Simulation summary

nickel orthotellurate [Pnnm, orthorhombic]; r²SCAN+U; crystal density: 6.11 g/cm3
ScInS₂ [P6₃/mmc, hexagonal]; AFQMC on cohesion (against r²SCAN); cohesive energy correction ΔE_coh from AFQMC: 0.08 eV atom⁻¹
Nb₂V₅MnSiB₄ [P4/mcc, tetragonal], (001) surface; DFT-r2SCAN; surface energy γ: 3.03 J m-2
MnFeSi5 [Cmmm]; DFT-r2SCAN; E_compound − E_competing phases: 78 meV/atom; total DOS at the Fermi energy: 0.30 per eV per atom
Ba₃Mn₂As₂Te₂ [I4/mmm, tetragonal], (105) surface; r²SCAN+rVV10; surface energy γ: 0.72 J m-2
barium oxide [P-4b2, tetragonal]; DFT-r2SCAN; theoretical band gap E_g: 1.74 eV [expt.: BaO (Fm-3m): band gap = 4.2 eV (single crystal)]
BaMnGe [P4/nmm, tetragonal]; DFT-r2SCAN; bulk modulus B_0: 30 GPa
NaGaTe₂ [Pna2₁, orthorhombic]; r²SCANh; theoretical band gap E_g: 2.53 eV
Ba₃Sn₃N₄ [I4mm, tetragonal]; DFT-r2SCAN; crystal density: 5.36 g/cm3; E_compound − E_competing phases: 174 meV/atom; cohesive energy of the solid: 3.95 eV atom⁻¹; total DOS at the Fermi energy: 0.44 per eV per atom
CaMnO3 [Cmcm]; DFT-r2SCAN; bulk modulus B_0: 179 GPa [expt.: CaMnO3 (orthorhombic perovskite, Pnma): bulk modulus = 154.4 GPa (powder, energy-dispersive XRD under pressure)]
FeTa3N6 [Ia-3]; DFT-r2SCAN; magnetization M: 0.00 Bohr magnetons per atom
Rb₄Ba₆Ni₅Ir₅O₃₀ [R-3m, rhombohedral]; DFT-r2SCAN; shear modulus μ: 36 GPa; elastic modulus: 95 GPa